Simulation summary

| Compound | Space group | Case | Theory | Result | measured |
|---|---|---|---|---|---|
| Ba2CF12LiO3RbTh4 | #67 | - | r2SCAN+rVV10 | bulk modulus B 97 GPa | - |
| Ba2Sr4Y3W6N18 | Immm | - | r2SCAN, harmonic | r2SCAN frequency of the lowest optical mode at Γ (negative values denote imaginary frequencies) 68 1/cm; r2SCAN maximum zone-center phonon frequency without the nonanalytic correction 850 1/cm; lowest wavenumber of the cell-doubling phonons calculated with r2SCAN (negative if imaginary) 35 1/cm; softest unstable phonon frequency calculated with the r2SCAN functional (negative, or 0 if there is none) 0 1/cm; r²SCAN maximum phonon frequency ω_max 907 1/cm; average phonon frequency (r2SCAN) 329 1/cm | - |
| lutetium hafnate (Lu2Hf2O7) | #12 | - | a search for hops corrected in HSE06 (with a learned potential, which alone relaxed some or all structures) | HSE06 migration barrier of interstitial Cu along the lowest-energy path 0.27 eV | - |
| As2Cs2GaLi | #64 | - | HSE06+D3 | heat of formation -0.71 eV per atom | - |
| BaO4Pt2 | #2 | nonmagnetic calculation | r²SCAN | volume 15.1 A^3/atom | - |
| Mn7Si8Ta | #146 | - | r²SCAN | volume 12.2 A^3/atom | - |
| Ba3Ge2O4 | #166 | - | r2SCAN+rVV10 | heat of formation -2.25 eV per atom | - |
| H2MgO4Sn | #12 | - | r²SCAN | modulus of rigidity (G) 43 GPa; E 112 GPa | - |
| Bi3MnPd12 | #123 | - | r²SCAN | heat of formation -0.27 eV per atom | - |
| Al7As5S3 | #26 | - | r2SCAN+rVV10 | total magnetic moment per atom 0.00 Bohr magnetons per atom | - |
| h-MgO | P63/mmc | - | r²SCAN | volume 11.0 A^3/atom | MgO (Fm-3m): volume 9.33 Å³/atom (diffraction) |
| Cs5Sc2Te4 | #164 | - | r2SCAN+rVV10 | heat of formation -1.03 eV per atom | - |